Calculated properties

CoIr$_{2}$Ru (space group C2/m, no. 12), (001) in-plane biaxial strain of -0.8% | DFT-PBE | maximum first-shell Ir–neighbour separation r$_{max}$ 2.704 Å | out-of-plane strain ε$_{⊥}$ for the (001) orientation 0.544 %
MgCdSTe (space group P3m1, no. 156) | DFT-PBEsol | cell volume per atom 28.4 Å³/atom
Ti$_{3}$SrCa$_{2}$O$_{9}$ (space group Amm2, no. 38), under uniaxial strain of -4.5% in the [100] direction, other dimensions fixed | PET-MAD-S 1.6 (machine-learned potential) | E$_{strained}$ − E$_{unstrained}$ 27.18 meV/atom | longitudinal stress in uniaxial tension (+) or compression (−) -17.41 GPa
AlCr$_{2}$VO$_{6}$ (space group R3, no. 146), (0001) in-plane biaxial strain of -2% | DFT-PBE (remark: not the ground state) | unit-cell parameter a 4.885 Å | length of lattice vector c 13.81 Å | theoretical density 4.852 g/cm3 | mean nearest-neighbour (NN) spacing 1.922 Å | minimum distance from Cr to its nearest neighbors 1.950 Å | maximum first-shell Cr–neighbour separation r$_{max}$ 2.035 Å
In4P3As (space group Cm), -0.5% biaxial strain in the (010) plane | PET-OMAD-S (machine-learned potential) | cell volume per atom 25.9 Å³/atom
TiWGe (space group P-62m) | DFT-PBE | cell volume per atom 15.9 Å³/atom
Ta$_{2}$O$_{5}$ (space group Pmm2, no. 25), (001) in-plane biaxial strain of +1.2% | DFT-PBEsol | cell volume per atom 12.6 Å³/atom; vs experiment: unstrained Ta2O5 (Pmmm): volume = 12.73 Å³/atom (diffraction)
HgCd$_{4}$S$_{5}$ (space group I$\bar{4}$m2, no. 119), applied [100]–[001] shear of +1.5% | DFT-r2SCAN | computed E$_{g}$ 0.87 eV
anatase TiO$_{2}$ (space group I4$_{1}$/amd, no. 141), [110] axis strained uniaxially by -1% | HSEsol | computed minimum vertical band gap 3.879 eV; vs experiment: unstrained TiO2 (anatase, I41/amd): smallest direct gap = 3.98 eV (experiment quoted from earlier work)
OsTeSe (space group Pmn2$_{1}$, no. 31) | DFT-r2SCAN | G$_{H}$ 90.15 GPa | modulus of elasticity (Hill average) 222.6 GPa | ν (Hill average) 0.234 | v$_{L}$ (polycrystal) 4.973 km/s | transverse wave speed c$_{T}$ in a polycrystalline solid 2.929 km/s
Co5Pd2 (space group C2/m), -1.5% biaxial strain in the (100) plane | DFT-PBEsol (remark: doubtful) | E$_{strained}$ − E$_{unstrained}$ 6.858 meV/atom
trigonal Te (space group P3121), +1.5% biaxial strain in the (11-20) plane | DFT (LDA) | cell volume per atom 32.7 Å³/atom; vs experiment: unstrained Te (P3121): volume = 33.99 Å³/atom (diffraction)
Ga$_{3}$AlB$_{4}$N$_{4}$As$_{4}$ (space group P$\bar{6}$m2, no. 187) | PBE+D3(BJ) | cell volume per atom 15.6 Å³/atom
WTiO$_{5}$ (space group Pmn2$_{1}$, no. 31), (001) in-plane biaxial strain of -2.4% | PET-OMAD-S (machine-learned potential) | cell volume per atom 12.7 Å³/atom
LaScInBiO6 (space group Pm) | DFT (LDA) | harmonic mean of the directional hole effective masses 1.978 m₀
emplectite BiCuS$_{2}$, [100] axis strained uniaxially by +1.5% | PET-OMAD-S (machine-learned potential) | E$_{strained}$ − E$_{unstrained}$ 1.061 meV/atom | longitudinal stress in uniaxial tension (+) or compression (−) 1.070 GPa